First-principles data

Crystal & Space group & Case & Theory & Remark & Formation energy per atom [eV per atom] & measured \\
\hline
A15 Cr$_{3}$Ge & - & - & mBEEF & - & 0.1 & - \\
Ta$_{2}$Re$_{4}$Mo & C2/m, #12 & - & MACE-MPA-0 (machine-learned potential) & - & -0.1 & - \\
PdInSn & R3m, #160 & - & MS-PBEl & doubtful: it includes the strain energy of another functional's geometry & -0.2 & - \\
Ga2Al2BAs5 & P1 & P1 order with 53% unlike pairs & PBEsol & doubtful: it relaxed to a cell whose proportions differ from the given one's by over 8% & -0.2 & - \\
Tl$_{2}$CuAuI$_{6}$ & I4/mmm, #139 & - & MS2 & doubtful: it includes the strain energy of another functional's geometry & -0.3 & - \\
MgCdY$_{6}$Sn$_{4}$ & P4/mmm, #123 & - & HSE06 & - & -0.6 & - \\
Cu$_{2}$PdAuSn$_{2}$ & P4/nmm, #129 & - & LDA & doubtful: it includes the strain energy of another functional's geometry & -0.2 & - \\
CuLuTe$_{2}$ & R-3m, #166 & - & rSCAN & doubtful: it includes the strain energy of another functional's geometry & -0.8 & - \\
Au$_{2}$Pb & Fm-3m, #225 & - & RPA@r²SCAN & - & 0.3 & Au2Pb (Fd-3m): formation enthalpy = -9.29 kJ/mol (at 298 K, by solution calorimetry in liquid lead) \\
HfTiTe4 & P2/m & - & HSE06+D3(BJ) & doubtful: it includes the strain energy of another functional's geometry & -0.9 & - \\
BaSrPd$_{2}$Rh$_{4}$In$_{8}$ & P2/m, #10 & - & HSE06 & - & -0.6 & - \\
Lu4SeS3 & Cmmm & - & PBEsol & - & -1.9 & - \\